Calculated properties

SrHg₃Ga (I4mm)
functional: MACE-MPA-0 (machine-learned potential)
average volume per atom: 27.0 Å³/atom

S (Cmme)
functional: HSE06+D3
average volume per atom: 26.0 Å³/atom
expt.: S (Fddd): volume = 25.76 Å³/atom (298 K, diffraction)

Ag₃Au₃H₄F₂ (Cm)
functional: vdW-DF2
average volume per atom: 16.4 Å³/atom

LiCd2GaTe4 (I-42m), at 3 GPa
functional: DFT-HSE06
average volume per atom: 30.3 Å³/atom

HgCu₂S₂Te (P3m1)
functional: PET-MAD-S 1.6 (machine-learned potential)
average volume per atom: 22.1 Å³/atom

ordered HgS₀.₂Se₀.₈ (I-4m2)
functional: Stillinger-Weber (force field)
average volume per atom: 27.5 Å³/atom

Mg₂ZnO₃ (Immm), uniaxial [001] strain of +1.6%
functional: rigid-ion Morse (force field)
average volume per atom: 9.4 Å³/atom

Ba₂MgIn₃ (Cm), at p = 1.5 GPa
functional: HSE12s+SOC
average volume per atom: 31.8 Å³/atom

Mg₂SeBr₂ (P-3m1)
functional: PET-OMAD-S+D3(BJ) (machine-learned potential)
average volume per atom: 22.6 Å³/atom

wakefieldite (YVO₄), -4.5% (001) biaxial strain
functional: DFT-PBEsol
average volume per atom: 12.4 Å³/atom
expt.: unstrained YVO4 (I41/amd): volume = 13.28 Å³/atom (diffraction)

Al4P3Sb (R3m)
functional: GFN1-xTB (tight binding)
average volume per atom: 22.2 Å³/atom

ordered Ge₀.₅Si₀.₅O₂ (Cmmm)
functional: DFT-r2SCAN
average volume per atom: 8.5 Å³/atom

MgZr₂Au₃ (P4/mmm)
functional: mBEEF
average volume per atom: 18.5 Å³/atom

BeZnS₂ (Pmc2₁)
functional: DFT-r2SCAN
average volume per atom: 16.9 Å³/atom

K2SnGeTe4 (Fmm2)
functional: MACE-MPA-0 (machine-learned potential)
average volume per atom: 45.2 Å³/atom

L21 ZrPd₂Al, +1% (001) biaxial strain
functional: EAM (force field)
average volume per atom: 17.9 Å³/atom